Computed values

[r2SCAN] tin nickel sulfide (SnNi₃S₄) (space group No. 215): atomic volume = 17 Å3/atom
[HSE06] A-type Gd₂O₃, +0.8% biaxial strain parallel to (112̄0): largest atomic spin magnetic moment = 6.845 Bohr magnetons
[PBEsol] Zn2Ga3AlO8 (space group R-3m), +3.6% shear strain between [1-100] and [0001] (remark: doubtful): hole effective mass (harmonic mean over directions) = 1.420 m_e
[PBEsol] manganese titanium antimonide (MnTiSb₂) (space group No. 164), at the lattice parameters of MnHfSb₂: magnetic moment = 0.9 μB/atom
[r²SCAN+D3(BJ)] tantalum niobium tungsten sulfide (TaNbWS₆) (space group No. 8): ΔE_f = -1.1 eV atom⁻¹
[r2SCAN] TaNb2Ni2Al7 (space group Cm), -1.5% uniaxial strain along [010]: lattice parameter a = 13.56 angstrom, b lattice parameter = 5.313 angstrom, c lattice constant = 4.964 angstrom, mass per unit volume = 6.269 g/cm^3, mean distance to the closest neighbouring atom = 2.632 angstrom, shortest Al nearest-neighbour distance = 2.594 angstrom
[r2SCAN] CoAsO₄ (space group No. 30) (remark: doubtful: it includes the strain energy of another functional's geometry): energy difference ΔE with respect to the P2/m phase = -17.17 meV/atom
[PBEsol] intermetallic Mn₃Ga (space group No. 25), at 4 GPa (remark: doubtful): atomic volume = 11 Å3/atom
[r²SCAN+SOC] titanium palladium germanide (TiPdGe) (space group No. 189), +2.4% uniaxial deformation along [0001]: atomic volume = 16 Å3/atom; vs experiment: unstrained TiPdGe (P-62m): volume 15.52 Å³/atom (293 K, diffraction)
[MACE-MPA-0 (machine-learned potential)] intermetallic Ti₂NiLi₅ (space group No. 139): atomic volume = 16 Å3/atom
[r2SCAN] intermetallic LiZrPdAl (space group No. 131): mass per unit volume = 5.921 g/cm^3, mean distance to the closest neighbouring atom = 2.771 angstrom
[r²SCAN+D3(BJ)] InAl₅P₂As₄ (space group No. 156), -1.5% biaxial strain parallel to (0001): hole effective mass (harmonic mean over directions) = 0.309 m_e, median energy of optical transitions = 4.927 eV